Calculated properties

crystal, space group, system, method, remark, result, experiment
LaBO3, "C2/c, No. 15", -, "PBEsol ΔSCF, scaled to measurement", -, estimated position of the lowest-energy 4f–5d absorption of trivalent cerium 3.59 eV, -
Pd5Tl3, "Cmcm, No. 63", (100) surface plane, r2SCAN, -, surface energy γ 0.88 J/m^2, -
Ca6Ga2As2Se5, "R-3m, No. 166", -, r2SCAN+rVV10, -, crystal density 4.15 g cm⁻³; decomposition energy ΔE_d (compound minus competing phases) 11 meV atom⁻¹; atomization energy per atom 4.40 eV per atom, -
Ni8CrNb15O48, "P1, No. 1", -, r2SCAN+U, -, incompressibility 156 GPa, -
CuInTe2, Pmc21, (010) surface, r2SCAN+rVV10, -, ionization energy 4.78 eV, -
AgAu2Al3O6, "Cmcm, No. 63", -, r2SCAN, -, crystal density 8.47 g cm⁻³; decomposition energy ΔE_d (compound minus competing phases) 0 meV atom⁻¹; atomization energy per atom 5.26 eV per atom, -
willemite-II Si3N4, -, interstitial hydrogen, r2SCAN, in a cell of 28 atoms, binding energy for single-H insertion -3.40 eV; V(host + one H atom) − V(host) 2.6 Å³, -
RaAcS2, "R-3m, No. 166", -, r2SCAN, -, E_f -2.27 eV per atom, -
Mg2Cd3TeS4, "I-4m2, No. 119", -, r2SCAN, -, high-frequency dielectric constant ε_∞ (r2SCAN) 5.18, -
HfCo2, "P63/mmc, No. 194", -, r2SCAN, -, atomic volume 13.6 Å3/atom, HfCo2 (Fd-3m): volume 13.68 Å³/atom (diffraction)
LiCa2IBr2ClF, "P-1, No. 2", -, "r2SCAN+rVV10, from the elastic constants", -, compressional wave speed in the polycrystal 3.03 km s⁻¹; v_t (polycrystal) 1.51 km s⁻¹; Θ_D (elastic) 156 K, -
CoNi3, "R-3m, No. 166", "(0001) surface plane, slab: large", "BEEF-vdW, on RPBE's structures", -, energy of adsorption E_ad of oxygen at the BEEF-vdW level 0.31 eV, -
Na2MgSiSe4, C2, (011) surface, r2SCAN, -, surface energy γ 0.33 J/m^2, -
ZnBeF4, "Cmcm, No. 63", -, "r2SCAN+U, scaled to measurement", -, Mn²⁺ emission energy (r2SCAN+U) 2.10 eV, -
Ca2OSe, "Pmmn, No. 59", -, r2SCAN, -, incompressibility 67 GPa, -
Li6Ca2Ir6As7, "P-6, No. 174", -, r2SCAN+rVV10, -, atomic volume 15.7 Å3/atom, -